Calculated properties

| formula | symmetry | system | theory | remark | result | measured |
|---|---|---|---|---|---|---|
| intermetallic BaPt2Zn4(100) | P42/mnm, tetragonal | 11.8 Å film | HSE06 | - | average DOS within approximately ±0.2 eV of the Fermi level 0.294 states/eV per atom | - |
| UAsS | I4/mmm | - | LDA | - | average DOS within approximately ±0.2 eV of the Fermi level 1.700 states/eV per atom; spin polarization near the Fermi level 66.05 %; largest atomic spin magnetic moment 1.637 Bohr magnetons | UAsS (P4/nmm): ordered moment = 1.24 μB (for U, 4 K, neutron powder diffraction) |
| BaCoSi2 | Pmmn | - | rev-vdW-DF2 | - | average DOS within approximately ±0.2 eV of the Fermi level 0.547 states/eV per atom | - |
| Sc2SnN | R-3m | (11-20) surface, 6.5 Å film | optB88-vdW | - | average DOS within approximately ±0.2 eV of the Fermi level 0.664 states/eV per atom | - |
| BaLaAl2Ge2 (barium lanthanum aluminum germanide) | P-3m1, trigonal | (11-20)-oriented surface, 4.3 Å film | PBEsol | - | average DOS within approximately ±0.2 eV of the Fermi level 0.712 states/eV per atom | - |
| Co(0001) | R-3m, rhombohedral | 14.7 Å film | r²SCAN+rVV10 | - | average DOS within approximately ±0.2 eV of the Fermi level 0.794 states/eV per atom; largest atomic spin magnetic moment 2.130 Bohr magnetons | - |
| Ta6WC7 | C2/m | (100) surface, 9.8 Å film | HLE17 | - | average DOS within approximately ±0.2 eV of the Fermi level 0.399 states/eV per atom | - |
| intermetallic Nb2Fe(100) | I4/mmm, tetragonal | 6.2 Å film | r²SCAN+rVV10 | - | average DOS within approximately ±0.2 eV of the Fermi level 1.123 states/eV per atom; spin polarization near the Fermi level -1.00 %; largest atomic spin magnetic moment 2.933 Bohr magnetons | - |
| intermetallic RhCu3 | I4/mmm, tetragonal | - | vdW-DF3-opt1 | - | average DOS within approximately ±0.2 eV of the Fermi level 0.684 states/eV per atom; average Fermi velocity 2.233 10⁵ m/s | - |
| Sr2BiF2 | I4/mmm | (101) surface, 11.6 Å film | SOGGA | doubtful | average DOS within approximately ±0.2 eV of the Fermi level 0.118 states/eV per atom | - |
| Ti3C (titanium carbide) | Immm, orthorhombic | (010)-oriented surface, 12.5 Å film | HISS | - | average DOS within approximately ±0.2 eV of the Fermi level 0.543 states/eV per atom | - |
| intermetallic BaCuSn | C2/m, monoclinic | - | LDA | - | average DOS within approximately ±0.2 eV of the Fermi level 0.597 states/eV per atom | - |
| SrRuPF | P4/nmm | (100) surface, 6.0 Å film | PBEsol | - | average DOS within approximately ±0.2 eV of the Fermi level 0.485 states/eV per atom | - |
| Zr3CuAl3Si2 (zirconium copper aluminum silicide) | P-62m, hexagonal | (10-10)-oriented surface, 17.4 Å film | r2SCAN | - | average DOS within approximately ±0.2 eV of the Fermi level 0.466 states/eV per atom | - |
| Ta3Te2 | I4/mmm | - | r²SCAN+rVV10 | - | average DOS within approximately ±0.2 eV of the Fermi level 0.458 states/eV per atom | - |
| intermetallic Fe5Ir | Cmmm, orthorhombic | - | LDA | - | average DOS within approximately ±0.2 eV of the Fermi level 1.088 states/eV per atom; spin polarization near the Fermi level 16.37 %; largest atomic spin magnetic moment 2.360 Bohr magnetons | - |
| V2IrC (vanadium iridium carbide) | P63/mmc, hexagonal | (11-20)-oriented surface, 5.6 Å film | vdW-DF-C09 | - | average DOS within approximately ±0.2 eV of the Fermi level 0.954 states/eV per atom | - |
| IrNiO4 (iridium nickel oxide) | - | (010) film, about 12 Å thick ({110} on the underlying tetragonal axes) | PBEsol | - | average DOS within approximately ±0.2 eV of the Fermi level 0.639 states/eV per atom; spin polarization near the Fermi level -6.46 %; largest atomic spin magnetic moment 0.911 Bohr magnetons | - |
| intermetallic Au5Zn2Ga2(100) | C2/m, monoclinic | 13.8 Å film | HSE06 | - | average DOS within approximately ±0.2 eV of the Fermi level 0.269 states/eV per atom | - |
| intermetallic GdCu(110) | Pm-3m, cubic | 7.3 Å film | HSEsol | - | average DOS within approximately ±0.2 eV of the Fermi level 0.726 states/eV per atom; spin polarization near the Fermi level 9.28 %; largest atomic spin magnetic moment 7.439 Bohr magnetons | - |
| AgEuSeF | - | (101) film, about 11 Å thick, with Te for the outermost Se | PBEsol | doubtful | average DOS within approximately ±0.2 eV of the Fermi level 2.037 states/eV per atom | - |
| intermetallic SmZn2Al2 | I4/mmm, tetragonal | - | r2SCAN | not the ground state | average DOS within approximately ±0.2 eV of the Fermi level 0.892 states/eV per atom; spin polarization near the Fermi level 65.01 %; largest atomic spin magnetic moment 5.312 Bohr magnetons | - |
| intermetallic CaScPt2Ga2 | P-3m1, trigonal | - | HSE06 | - | average DOS within approximately ±0.2 eV of the Fermi level 0.449 states/eV per atom | - |
| intermetallic PuIn(110) | P4/mmm, tetragonal | 11.0 Å film | PBEsol | - | average DOS within approximately ±0.2 eV of the Fermi level 3.249 states/eV per atom; spin polarization near the Fermi level 81.99 %; largest atomic spin magnetic moment 5.215 Bohr magnetons | - |
| lacunar spinel GaTi4S8(001) | - | 9.8 Å film | LDA | - | average DOS within approximately ±0.2 eV of the Fermi level 0.511 states/eV per atom | - |
| intermetallic V5Al2(100) | C2/m, monoclinic | 9.1 Å film | PBEsol | - | average DOS within approximately ±0.2 eV of the Fermi level 0.965 states/eV per atom | - |
| intermetallic La2IrAg | R-3m, rhombohedral | - | BEEF-vdW | doubtful | average DOS within approximately ±0.2 eV of the Fermi level 0.422 states/eV per atom | - |
| intermetallic Sc2ZrIn | I4/mmm, tetragonal | - | LDA | - | average DOS within approximately ±0.2 eV of the Fermi level 1.345 states/eV per atom; average Fermi velocity 2.203 10⁵ m/s | - |
| intermetallic Ca2Pd2Au3 | C2/m, monoclinic | - | HSE06 | - | average DOS within approximately ±0.2 eV of the Fermi level 0.268 states/eV per atom | - |
| intermetallic Ti5In2Bi | I4/mmm, tetragonal | - | HISS | - | average DOS within approximately ±0.2 eV of the Fermi level 0.534 states/eV per atom | - |
| intermetallic Sc4RhPd3(110) | P4/mmm, tetragonal | 9.1 Å film | r2SCAN | - | average DOS within approximately ±0.2 eV of the Fermi level 0.568 states/eV per atom | - |
| WMoSi2 (tungsten molybdenum silicide) | P4mm, tetragonal | (110)-oriented surface, 6.7 Å film | HSE06 | doubtful | average DOS within approximately ±0.2 eV of the Fermi level 0.420 states/eV per atom | - |